[r2SCAN] orthorhombic SnZrTe3(101) surface (space group #62): specific surface energy = 0.09 J m⁻²
[r2SCAN] orthorhombic InCuS2 (space group #65): total magnetic moment per atom = 0.00 μ_B/atom
[r2SCAN] hexagonal TiLiB4 (space group #191): ρ_calc = 3.05 g cm⁻³, energy relative to competing phases = 119 meV atom⁻¹, E_coh = 5.74 eV atom⁻¹, density of states at the Fermi level = 0.18 per eV per atom
[HSE06] Al5CuS8 thiospinel, temperature: 300: highest principal lattice thermal conductivity at 300 K from the Peierls–Boltzmann equation with the HSE06 hybrid functional = 7.70 W/(m·K), directionally averaged lattice thermal conductivity κL of the isotopically pure crystal at 300 K from the HSE06 phonon BTE = 7.74 W/(m·K), Γ_4ph/Γ_total of heat-carrying modes (300 K, BTE, HSE06) = 5.9 %, phonon mean free path at which the normalized cumulative κL reaches 0.5 (BTE with HSE06, T = 300 K) = 92.8 nm, 300 K lattice thermal conductivity (LTC) along a from the Peierls–Boltzmann equation using HSE06 = 7.70 W/(m·K), b-axis lattice thermal conductivity at 300 K (HSE06, phonon BTE) = 7.70 W/(m·K)
[r2SCAN] monoclinic InS (space group #15): calculated minimum vertical gap between the valence and conduction bands = 1.03 eV [experiment: InS (Pnnm): smallest direct gap = 2.44 eV (single crystal, 300 K, optical measurements)]
[r2SCAN] Ba2RuH6 (space group Fm-3m): bulk elastic modulus = 45 GPa
[r2SCAN] tetragonal Al4AuPt (space group #123): ρ_calc = 7.86 g cm⁻³, energy relative to competing phases = -5 meV atom⁻¹, E_coh = 4.64 eV atom⁻¹, density of states at the Fermi level = 0.32 per eV per atom
[r2SCAN] Dy2O3 (space group R-3c): average volume per atom = 14.5 Å³ per atom [experiment: Dy2O3 (Ia-3): volume = 15.01 Å³/atom (diffraction)]
[phonons alone in r²SCAN, at 300 K] Nb3Mo2Tc3 (space group Pmmm): mean free path of conduction electrons at 300 K with the r2SCAN meta-GGA = 24.8 nm
[r²SCAN+rVV10] cubic AlZnSc2 (space group #225): bulk elastic modulus = 84 GPa
[HSE06] Mg2GaAl3C4 (space group P-3m1) (remark: without LO-TO splitting): highest phonon wavenumber at q = 0 (without LO–TO splitting) = 735 cm⁻¹
[r2SCAN] cubic SnGe (space group #216): ρ_calc = 5.51 g cm⁻³, energy relative to competing phases = 26 meV atom⁻¹, density of states at the Fermi level = 0.00 per eV per atom
[the Boltzmann equation for a metal (r²SCAN, scaled by Ziman's formula, with PBEsol's spin-orbit correction)] hexagonal AlPt2Sc (space group #194), spin-orbit: if heavy: phonon-limited resistivity at 77 K from the Ziman formula (r2SCAN, including any spin-orbit correction) = 4.20 μΩ-cm
[r2SCAN] monoclinic BPON2 (space group #9): E_form = -1.20 eV atom⁻¹
[r²SCAN's bands fitted to HSE06's (with spin-orbit coupling)] Se2S (space group P21/c), temperature: 900, bands: hse06, carriers: electrons, doping: 19: HSE06+SOC band gap of the bands used = 2.35 eV
[HSE06] orthorhombic Lu2Li3RbO5 (space group #63): calculated minimum vertical gap between the valence and conduction bands = 5.58 eV, ρ_calc = 6.38 g cm⁻³, energy relative to competing phases = 10 meV atom⁻¹